When ordered InSe2.5S0.5 (P1) (+1% axial strain in the [001] direction) is calculated with DFT (LDA), the calculated electronic band gap is 0.33 eV.
When MoNi2Si3 (R3m) is calculated with DFT (r2SCAN), the V/N is 13.6 A^3/atom.
When Mg3CdTe4 (P-43m) is calculated with DFT (r2SCAN), the a-axis length is 6.484 Å, the calculated density is 4.238 g/cm^3, the mean nearest-neighbour distance is 2.802 Å, the min. Mg–1NN distance is 2.796 Å and the longest Mg bond length in the first coordination shell is 2.796 Å.
When Na2Ba2BiSb (P-4m2) is calculated with PBE0, the K_0 is 22 GPa.
When Co2NiCu3Sn6 (R-3) (at 16 GPa) is calculated with hybrid DFT (HSE06), the V/N is 15.7 A^3/atom.
We ran hybrid DFT (HSE06) on Ag2AlAsS4 (P1) (+0.8% biaxial strain in the (001) plane) and found that its calculated electronic band gap is 1.91 eV.
When LuCN2F (Cmcm) is calculated with DFT-PBEsol, the hole effective mass m_h* harmonically averaged over directions is 0.893 m_0, the VRH shear modulus G is 57.50 GPa, the Young's modulus E in the Hill approximation is 144.1 GPa, the ν_H is 0.253 and the polycrystalline longitudinal elastic wave velocity v_l is 4.980 km/s.
We ran DFT-PBEsol on CsGaAsH (P3m1) (on the lattice of CsGaPH) (remark: doubtful) and found that its total (electronic + ionic) dielectric constant is 11.5.
When AuIn2 (I4/mcm) is calculated with DFT-PBEsol, the V/N is 21.7 A^3/atom. In experiments on AuIn2 (Fm-3m), the volume is 22.91 Å³/atom (diffraction).
We ran DFT-PBEsol on Au8Mn3Cu (C2/m) and found that its V/N is 15.8 A^3/atom.
We ran DFT (r2SCAN) on SrIn4Bi2 (C2/m) and found that its K_0 is 31 GPa.
We ran DFT-PBEsol on ordered Sr0.5Ca0.5S2 (P2/c) and found that its V/N is 23.7 A^3/atom.
When ZnZrNi2 (P4/mmm) is calculated with TPSS, the E_form is -0.31 eV per atom.
When Sr2InRh3O8 (R3m) is calculated with PBE0-1/3, the K_0 is 137 GPa.
We ran optB88-vdW on NbSiAs (P4/nmm) (keeping the NbSiSb lattice) (remark: without LO-TO splitting) and found that its highest phonon wavenumber at q = 0 (without LO–TO splitting) is 310 cm⁻¹.
We ran PBEsol+D3 on ordered GaSe0.5S0.5 (R3m) and found that its V/N is 22.3 A^3/atom.